GaCrO3 (space group R3c) by r²SCAN+rVV10 -> net spin moment 0.60 μB/atom
Th2Mn2Co15 (space group R-3m) by r²SCAN -> maximum local magnetic moment 3.48 Bohr magnetons, spontaneous magnetization 1.40 T, magnitude of the spin polarisation P at the Fermi energy 51 %
Ni₃HF₅ (space group Pmn2₁) by r²SCAN+U -> average volume per atom 10.6 Å³ per atom
cesium vanadium nitride CsVN₂ (space group Cmce) by r²SCAN -> bulk modulus 29 GPa
BaRu2Sb2 (space group P4/nmm) by GGA-PBE -> calculated bandgap 0.00 eV
intermetallic YMnAl (space group Imma) by r²SCAN+rVV10 -> net spin moment 0.00 μB/atom
Si₃B₄O₁₂ (space group R3) by r²SCAN -> average volume per atom 26.4 Å³ per atom
RbInTeSe (space group Imm2) by HSE -> calculated smallest direct band-gap energy Eg,dir 1.26 eV
CuAu-ordered CuInS2 (space group P-4m2) by HSE -> calculated smallest direct band-gap energy Eg,dir 1.20 eV, density 4.67 g/cm^3, energy above the lowest-energy combination of other phases -81 meV per atom; vs experiment: CuInS2 (chalcopyrite, I-42d): band gap = 1.5 eV, density = 4.75 g/cm³
intermetallic LiAg₂Al (space group Fm3̄m) by r²SCAN -> average volume per atom 15.5 Å³ per atom; vs experiment: volume = 15.74 Å³/atom (diffraction)
intermetallic YPt₂Sn (space group Fm3̄m) by r²SCAN -> ΔHf -0.92 eV atom⁻¹
VFeCoBe (space group P42/mmc) by r²SCAN -> density 7.20 g/cm^3, atomization energy per atom 4.64 eV atom⁻¹, D(EF) 0.205 per eV per atom